First-principles data

At the PBEsol+SOC level, Pd2Ti (space group I4/mmm, tetragonal) (under uniaxial strain of +3% in the [100] direction) shows a density of states within about 0.2 eV of the Fermi energy of 0.608 states/eV per atom and a mean Fermi velocity ⟨v_F⟩ of 3.511 10⁵ m/s.
According to GGA-PBEsol, hcp Ru (space group P63/mmc) has a density of states within about 0.2 eV of the Fermi energy of 0.788 states/eV per atom and a mean Fermi velocity ⟨v_F⟩ of 6.604 10⁵ m/s.
According to GGA-PBEsol, Cu3Pt (space group Pm-3m, cubic) has a density of states within about 0.2 eV of the Fermi energy of 0.488 states/eV per atom and a mean Fermi velocity ⟨v_F⟩ of 5.543 10⁵ m/s.
At the GGA-PBEsol level, europium(III) iodide (space group P6_3/m, hexagonal) shows a density of states within about 0.2 eV of the Fermi energy of 2.083 states/eV per atom, a spin polarisation of the electronic states near the Fermi level of 84.28 % and a largest atomic spin magnetic moment of 6.372 μB.
In the lab, Fe (Im-3m) shows an ordered moment of 2.2 μB (for Fe, neutron scattering). At the GGA-PBEsol level, bcc iron (space group Im-3m, cubic) shows a density of states within about 0.2 eV of the Fermi energy of 0.944 states/eV per atom, a mean Fermi velocity ⟨v_F⟩ of 4.093 10⁵ m/s, a spin polarisation of the electronic states near the Fermi level of 46.96 % and a largest atomic spin magnetic moment of 2.158 μB.
According to DFT-LDA, In4Ag3 (space group C2/m, monoclinic) has a density of states within about 0.2 eV of the Fermi energy of 0.415 states/eV per atom.
At the vdW-DF3-opt2 level, PdLaGeN (space group P4/nmm, tetragonal) shows a density of states within about 0.2 eV of the Fermi energy of 0.394 states/eV per atom.
According to mBEEF, ZnNiY2 (space group P2_1/m, monoclinic) (under uniaxial strain of -0.8% in the [001] direction) has a density of states within about 0.2 eV of the Fermi energy of 0.838 states/eV per atom.
At the HSE level, MoTaSSe3 (space group P3m1, trigonal) shows a density of states within about 0.2 eV of the Fermi energy of 0.352 states/eV per atom.
According to GGA-PBEsol, IrGe (space group P2_1/c, monoclinic) has a density of states within about 0.2 eV of the Fermi energy of 0.139 states/eV per atom, a shear modulus (VRH average) of 80.86 GPa, a Young's modulus E in the Hill approximation of 213.4 GPa, a Poisson's ratio ν_H in the Hill approximation of 0.320, an aggregate compressional wave velocity V_P of 4.537 km/s and a transverse sound velocity v_t of the polycrystalline aggregate of 2.335 km/s.
At the mBEEF level, molybdenum sesquisulfide (space group P2_1/m, monoclinic) (under uniaxial strain of +1.5% in the [010] direction, other dimensions fixed) shows a density of states within about 0.2 eV of the Fermi energy of 0.408 states/eV per atom.
According to MS-B86bl, PdCo3GeSi3 (space group R3) has a density of states within about 0.2 eV of the Fermi energy of 0.433 states/eV per atom.